[PBE+D4] NaInO2 in R-3m, -0.75% uniaxial strain along [0001]: average electron effective mass = 0.27 mₑ
[DFT-r2SCAN] B1 NZr, -3% biaxial strain in the (001) plane, other dimensions held: lowest zone-centre optic mode frequency (negative when imaginary) = 489.3 cm⁻¹, phonon-limited basal-plane resistivity at 300 K = 10.34 uOhm cm, e-ph resistivity at 300 K (I ∥ c) = 14.74 uOhm cm, electron-phonon mass enhancement parameter λ = 0.779, mean free path le of conduction electrons at 300 K = 5.863 nm [experiment: unstrained NZr (Fm-3m): electron–phonon coupling constant 0.627 (by McMillan's formula from the critical temperature); unstrained NZr (fcc, Fm-3m): resistivity 21 μΩ cm; unstrained NZr (rock-salt, Fm-3m): resistivity 13.6 μΩ cm (bulk, approximate)]
[DFT-PBEsol] CaMg2Sb2 in P-3m1: lowest zone-centre optic mode frequency (negative when imaginary) = 77.34 cm⁻¹, directionally averaged lattice thermal conductivity κL at 300 K = 4.912 W/m-K, 300 K lattice thermal conductivity (LTC) transverse to the c axis = 4.918 W/m-K, c-axis lattice thermal conductivity at 300 K = 4.899 W/m-K, orientation-averaged phonon thermal conductivity at 300 K for isotopically pure material = 4.966 W/m-K [experiment: thermal conductivity 4.55 W/(m K) (polycrystal, 295 K, laser flash)]
[DFT-r2SCAN] half-Heusler TiNiGe in F-43m, at 6 GPa: average electron effective mass = 0.91 mₑ
[DFT-PBEsol] body-centered cubic Mo: DOS within ~0.2 eV of EF = 0.618 states/eV per atom, average electron speed at the Fermi level = 7.984 10⁵ m/s, Voigt–Reuss–Hill shear modulus = 126.9 GPa, VRH-averaged elastic modulus E = 330.9 GPa, c11 = 496.3 GPa, c12 = 173.0 GPa [experiment: shear modulus 116 GPa (bcc), Young's modulus 330 GPa (bcc), C11 460 GPa (bcc, single crystal, 298 K), C12 176 GPa (bcc, single crystal, 298 K)]
[DFT-PBEsol] LaRuSi in #194: D_calc = 7.092 g/cm³, avg. NN distance rNN = 2.645 Å, unit-cell parameter a = 4.099 Å, length of lattice vector c = 8.628 Å, mean distance between the ruthenium site and the 3 closest atoms = 2.366 Å
[DFT-PBEsol] GeMg4Sn in #123: atomic volume = 23.4 Å3/atom
[GFN1-xTB (tight binding)] AlB3N4 in #215, +1.12% shear strain between [110] and [001]: computed Eg (direct) = 5.202 eV
[DFT-PBEsol] Nb3Sb in #223, at 9 GPa (remark: doubtful): room-temperature resistivity = 50.4 uOhm cm [experiment: Nb3Sb (Pm-3n) at ambient pressure: resistivity 72 μΩ cm (single crystal, 300 K, four-probe ac)]
[LDA+SOC] L12 Pd3Sc in #221: formation energy from the elements = -0.88 eV atom⁻¹
[rev-vdW-DF2] InAlO3 in R3m: average electron effective mass = 0.26 mₑ
[DFT-r2SCAN] HfSiSe4 in I41/amd: D_calc = 5.913 g/cm³, avg. NN distance rNN = 2.347 Å, unit-cell parameter a = 8.654 Å, length of lattice vector c = 7.836 Å, avg. 1NN shell distance (Se site) = 2.264 Å
[WC] zinc-blende CdS in F-43m: orientationally averaged effective hole mass (harmonic average) = 0.264 mₑ [experiment: CdS (wurtzite, P63mc): hole mass 0.8 m_e]
[PET-OMAD-S (machine-learned potential)] AlAs2B in #115: Debye characteristic temperature from elastic data = 440.0 K
[DFT-r2SCAN] B11 ZrAg in P4/nmm, at 9 GPa: atomic volume = 18.7 Å3/atom [experiment: ZrAg (P4/nmm) at ambient pressure: volume 19.85 Å³/atom (diffraction)]
[DFT-PBE] Ge-I, -0.75% biaxial strain in the (001) plane: atomic volume = 23.8 Å3/atom [experiment: unstrained Ge (Fd-3m): volume 22.63 Å³/atom (diffraction)]